When orthorhombic Ba2Pd2SiGe5 [Amm2] is calculated with r²SCAN, the volume per atom is 21 Å³/atom.
When cubic Fr2AgInCl6 [Fm-3m] is calculated with PET-MAD-S 1.6 (machine-learned potential), the volume per atom is 29 Å³/atom.
When cubic Pt7In [Fm-3m] is calculated with HSE06, the volume per atom is 16 Å³/atom.
When Ti [Ibam] is calculated with r²SCAN, the volume per atom is 17 Å³/atom. Experimentally, Ti (P63/mmc) has a volume of 17.66 Å³/atom (diffraction).
When GaClBr2 [P1] is calculated with PET-MAD-S 1.6+D3(BJ) (machine-learned potential), the volume per atom is 26 Å³/atom.
When monoclinic HgSbP [Cm] (-0.8% strain applied along the [010] axis) is calculated with rVV10, the volume per atom is 29 Å³/atom.
We ran LDA on orthorhombic Al3BAs4 [Pmm2] and found that its volume per atom is 20 Å³/atom.
We ran r²SCAN on rhombohedral Mg2Zn2S3Se [R3m] and found that its volume per atom is 22 Å³/atom.
When tetragonal Rb2NbSeCl5 [I4mm] is calculated with r2SCAN+D3(BJ)-ATM, the volume per atom is 28 Å³/atom.
When tetragonal CoNiSi2 [P4mm] is calculated with AM05, the volume per atom is 11 Å³/atom.
When HgZnS2 [I-42d] (at 4.5 GPa) is calculated with HSE06, the volume per atom is 21 Å³/atom.
When tetragonal Cu2AlInSe4 [I-4] is calculated with PBEsol+D3, the volume per atom is 23 Å³/atom.
When cubic Zn6ZrO8 [Fm-3m] is calculated with r2SCAN+D3(BJ), the volume per atom is 11 Å³/atom.
We ran r²SCAN on In2AlP2Sb [P-3m1] and found that its volume per atom is 21 Å³/atom.
We ran SCAN+rVV10 on wurtzite beryllium sulfide (4.5 GPa) and found that its volume per atom is 14 Å³/atom.
When BS [P-3m1] is calculated with MACE-MPA-0+D3(BJ) (machine-learned potential), the volume per atom is 13 Å³/atom.
We ran r2SCAN+D3(BJ) on AsPS3 [Pc] and found that its volume per atom is 23 Å³/atom.
When orthorhombic gallium(III) sulfide [Cmc21] is calculated with r2SCAN+D3(BJ), the volume per atom is 20 Å³/atom. Experimentally, Ga2S3 (Cc) has a volume of 21.34 Å³/atom (294 K, diffraction).
We ran HSE06 on tetragonal Al2SbAs [P4/mmm] (-1.2% strain applied along the [110] axis) and found that its volume per atom is 21 Å³/atom.
When orthorhombic TaNbN2 [Pmm2] is calculated with PET-MAD-S 1.6 (machine-learned potential), the volume per atom is 11 Å³/atom.
When trigonal MgZn7S7Se [P3m1] is calculated with Hartree-Fock, the volume per atom is 22 Å³/atom.
We ran optB88-vdW on hexagonal WPt5 [P-62m] (+1% strain applied along the [1-100] axis) and found that its volume per atom is 16 Å³/atom.
When Sr2CuZn [R3m] is calculated with HSE06, the volume per atom is 34 Å³/atom.
We ran r²SCAN on tetragonal silver aluminium sulfide [P-4m2] and found that its volume per atom is 21 Å³/atom. Experiment gives AgAlS2 (P3m1) a volume of 18.14 Å³/atom (diffraction).